DFT results

* A-La2O3, neutral native La interstitial, calculated in a cell of 30 atoms: PBEsol maximum atomic displacement in the host lattice 0.289 Å
* TiNbAl6 (C2/m, monoclinic), Zn incorporated on the Al sublattice (next to 8 Al, 1 Nb and 3 Ti), sublattice concentration 1/18: PBEsol cell parameter a 9.404 Å, lattice parameter b 3.803 Å, c-axis lattice parameter 7.617 Å, average nearest-neighbor distance at the 12-coordinate dopant site 2.792 Å, relative change in volume per atom -0.324 %
* LiF (Fm-3m), (001) surface, 16.0 Å film: PBEsol VBM depth below vacuum 7.7 eV; vs lab value: LiF (Fm-3m): ionisation energy 12 eV (photoemission threshold, Eg + Ea)
* Cs3Rb3Cl3IBr2(100) surface (Cmm2, orthorhombic), 8.7 Å slab: SevenNet-0 (machine-learned potential) surface formation energy 0.1 J/m^2
* Si6SnGe5 (P31m): PBEsol calculated density 4.078 g/cm^3, avg. NN distance r_NN 2.411 Å, cell parameter a 6.845 Å, c-axis lattice parameter 6.526 Å, average bond length from Sn to its 4 closest atoms 2.565 Å, average bond length from Ge to its 4 closest atoms 2.404 Å
* Si3GeCSn (P1, triclinic): PBE conduction-band effective mass 0.23 m_0
* Sb2Se2Te (R3m, rhombohedral), ultrathin sheet, number of layers: 2: PBE+D3(BJ) (remark: doubtful) electron affinity χ 4.2 eV
* ZrSnO4 (I41/a): rigid-ion Morse (force field) (remark: doubtful: the cell and its end members may not have kept one structure) mixing energy relative to ZrO2 and SnO2 in the P42/nmc structure 11.34 meV per atom
* Hf2Se3S (Cm, monoclinic), ultrathin sheet, 1-layer-thick film: PBE+D3(BJ) electron affinity χ 5.0 eV
* Bi2Sb6SeSTe10 (Pm): PBE+D3(BJ) atomic volume 31 Å³ per atom
* BaSr3Zr4O12 (Pm, monoclinic): PBE mixing energy relative to SrZrO3 and BaZrO3 in the Pnma structure 9.296 meV per atom
* FeB-type TiSi(100) surface, 9.7 Å slab: LDA N(E) within ~0.2 eV of E_F 0.555 states/eV per atom
* BaBiO2Cl (Cmcm), (100) surface, 8.7 Å film: r2SCANh computed lowest direct band-gap energy E_dir 2.723 eV; vs lab value: bulk BaBiO2Cl (Cmcm): band gap 3.71 eV (powder, UV-vis diffuse reflectance)
* Sc2AlIn3N6(010) surface (C2/m, monoclinic), 4.8 Å slab: r²SCAN (remark: doubtful: it includes the strain energy of another functional's geometry) surface formation energy 2.2 J/m^2
* Si2CGe (P3m1, trigonal), Ga incorporated on the Si sublattice (next to 1 Ge and 3 Si), doped with 12.5% gallium: PBE+D3 N(E) within ~0.4 eV of E_F 0.165 states/eV per atom
* C49 HfGe2(010) surface, 14.7 Å slab: PBE (remark: doubtful: it includes the strain energy of another functional's geometry) surface formation energy 1.2 J/m^2
* Ge2STe (Cm, monoclinic), neutral vacant Te site (site 2 of 2), relative to the pure elements, supercell of 32 atoms: PET-OMAD-S (machine-learned potential) defect formation energy 1.3 eV
* AlIr (R-3m, rhombohedral), neutral H interstitial, 32-atom supercell, Al-rich conditions: r²SCAN defect formation energy 0.8 eV
* HfGeTi2O8 (P3, trigonal): PBEsol computed widest band gap in the vicinity of the Fermi level 3.605 eV, computed occupied-unoccupied gap 3.605 eV
* Pt3PdGeSi3 (Pm, monoclinic), Sb incorporated on the Si sublattice (next to 1 Pd, 5 Pt and 2 Si), sublattice concentration 1/12: SevenNet-0 (machine-learned potential) substitution energy E_sub 0.4 eV
* Cd3Hg2S3Se2 (R3m), (11-20) surface, 8.6 Å film: r2SCAN+D3(BJ)-ATM (remark: doubtful: it includes the strain energy of another functional's geometry) surface formation energy 0.4 J/m^2
* NaNbSeS(11-20) surface (P-6m2, hexagonal), 3.4 Å slab: PET-MAD-S 1.6 (machine-learned potential) surface formation energy 1.0 J/m^2
* hcp Pd: PBE N(E) within ~0.2 eV of E_F 2.415 states/eV per atom, mean Fermi velocity ⟨v_F⟩ 2.179 10⁵ m/s
* WMoS2Se2 (P-6m2), Cr substituting for Mo, 1 in 4: PBE+D3(BJ) (remark: doubtful) cell parameter a 3.202 Å, c-axis lattice parameter 12.38 Å, average nearest-neighbor distance at the 6-coordinate dopant site 2.336 Å, relative change in volume per atom -1.075 %
* FeCoPdNi (Pm): EAM (force field) (remark: doubtful: it relaxed to a cell whose proportions differ from the given one's by over 8%) Debye temperature derived from elastic moduli 313.1 K
* rocksalt TiC (Fm-3m, cubic), neutral native C interstitial, 32-atom supercell, Ti-rich conditions: PBE (remark: doubtful: it includes the strain energy of another functional's geometry) defect formation energy 5.3 eV
* Zn2STe (P3m1, trigonal), neutral antisite Te on the Zn sublattice (site 6 of 6), calculated in a cell of 36 atoms: PBEsol M_tot per cell 0.089 μ_B, largest local spin magnetic moment μ_spin 0.019 μ_B
* L11 NiCu(11-20) surface, 7.4 Å slab: PBEsol WF 4.5 eV
* TiVSi4 (P2/c), neutral Si vacancy (next to 5 Si, 2 Ti and 3 V), 24-atom cell: PBEsol N(E) within ~0.4 eV of E_F 0.435 states/eV per atom
* La2Sc8AlInN12 (C2/m, monoclinic): r²SCAN average bond length from In to its 2 closest atoms 2.203 Å, average bond length from Al to its 2 closest atoms 1.964 Å
* CaBe2Ge2 (P4/nmm, tetragonal): PBEsol cell parameter a 3.997 Å, c-axis lattice parameter 9.804 Å, calculated density 4.312 g/cm^3, avg. NN distance r_NN 2.475 Å, shortest interatomic distance 2.277 Å; vs lab value: a = 4.02, c = 9.92 Å (CaBe2Ge2 type, X-ray diffraction), density 4.21 g/cm³ (CaBe2Ge2 type, X-ray diffraction)
* IrPd2NiGe2 (P-4m2, tetragonal): SevenNet-0 (machine-learned potential) frequency of the lowest Γ-point optical mode (negative values denote imaginary frequencies) 41.22 cm^-1